r²SCAN+rVV10 gives RhPdAs (P4/nmm) a volume of 15 Å³/atom.

Measurements on CO2 (Pa-3) at ambient pressure find a volume of 14.82 Å³/atom (150 K, diffraction). r²SCAN+D3(BJ) gives CO<sub>2</sub> (R-3c) (pressurized to 1 GPa) a volume of 13 Å³/atom.

AM05 predicts that NiPt3Si8 (Pm-3m) (+2.4% biaxial strain in the (110) plane) has a volume of 15 Å³/atom.

r2SCAN predicts that F<sub>6</sub>MnTl (R-3) has a volume of 15 Å³/atom.

MACE-MPA-0 (machine-learned potential) predicts that Lu3O4Br (P4/mmm) has a volume of 16 Å³/atom.

r2SCAN predicts that BiLi<sub>3</sub>O<sub>4</sub> (I-42m) has a volume of 12 Å³/atom.

MACE-MPA-0 (machine-learned potential) predicts that Al<sub>4</sub>Mn<sub>2</sub>NiPd (Pmmm) (biaxially strained by +1.5% in the (001) plane) has a volume of 13 Å³/atom.

HSE06 gives Ca<sub>3</sub>HfO<sub>8</sub>Sr<sub>3</sub> (C2/m) (uniaxially strained by -1% along [001]) a volume of 16 Å³/atom.